Simulation summary

Within r²SCAN, monoclinic K₃Na₂InO₄ [P2₁/c, monoclinic] is found to have a volume of 18 Å³/atom.

Within GGA-PBE, rhombohedral SiP₂S₆ [R3, rhombohedral] is found to have a volume of 24 Å³/atom.

Within r²SCAN+rVV10, rhombohedral silver titanium phosphate (AgTi₂(PO₄)₃) [R3̄c, rhombohedral] is found to have a volume of 13 Å³/atom.

triclinic LiTiOF₃ [P1, triclinic] was studied in r²SCAN+D4, where its volume equals 11 Å³/atom.

Within r²SCAN+rVV10, rhombohedral ordered Rb₀.₅Na₀.₅H [R3̄m, rhombohedral] is found to have a volume of 19 Å³/atom.

Within r²SCAN+rVV10, delta-caesium tin iodide is found to have a volume of 43 Å³/atom. Experiment gives it a volume of 43.59 Å³/atom (300 K, diffraction).

rhombohedral LuRhF₆ [R3̄, rhombohedral] was studied in r²SCAN, where its volume equals 14 Å³/atom.

Within HSE, rhombohedral perovskite lanthanum aluminium oxide is found to have a volume of 11 Å³/atom. As measured, LaAlO3 (R-3c) has a volume of 10.85 Å³/atom (diffraction).

tetragonal BaAgO₂ [P4/mmm, tetragonal] was studied in r²SCAN, where its volume equals 17 Å³/atom.

trigonal K₃AgCl₂ [P3̄m1, trigonal] was studied in r²SCAN+rVV10, where its volume equals 33 Å³/atom.

Within r²SCAN+rVV10, Ca(N3)2 [Fddd] is found to have a volume of 13 Å³/atom.

monoclinic SrMg₂TeO₆ [C2/m, monoclinic] was studied in r²SCAN, where its volume equals 14 Å³/atom.

hexagonal ScNbSn [P6₃/mmc, hexagonal] was studied in r²SCAN, where its volume equals 20 Å³/atom.

monoclinic SrGa₂Sn₄ [Cm, monoclinic] was studied in HSE, where its volume equals 30 Å³/atom.

Within r²SCAN, cubic ZrNiZn₂ [F4̄3m, cubic] is found to have a volume of 15 Å³/atom.

Within HSE, tetragonal Na₄CO₄ [I4̄2m, tetragonal] is found to have a volume of 12 Å³/atom.

rhombohedral Lu₃H₂O₃I [R3m, rhombohedral] was studied in r²SCAN+D3, where its volume equals 15 Å³/atom.

Within r²SCAN, orthorhombic trisodium orthovanadate (Na₃VO₄) [Pmn2₁, orthorhombic] is found to have a volume of 15 Å³/atom.

monoclinic Li₂CrF₅ [C2/m, monoclinic] was studied in r²SCAN+U, where its volume equals 11 Å³/atom.

Within r²SCAN+rVV10, trigonal CsTiOF₃ [P31m, trigonal] is found to have a volume of 17 Å³/atom.

cubic LiNiSi₂ [Fm3̄m, cubic] was studied in r²SCAN, where its volume equals 12 Å³/atom.

monoclinic HfO(ClO₂)₂ [C2/m, monoclinic] was studied in r²SCAN, where its volume equals 20 Å³/atom.

Within r²SCAN, orthorhombic MgAgAl [Imma, orthorhombic] is found to have a volume of 18 Å³/atom.

Within r²SCAN, KHgPb [P63/mmc] is found to have a volume of 32 Å³/atom.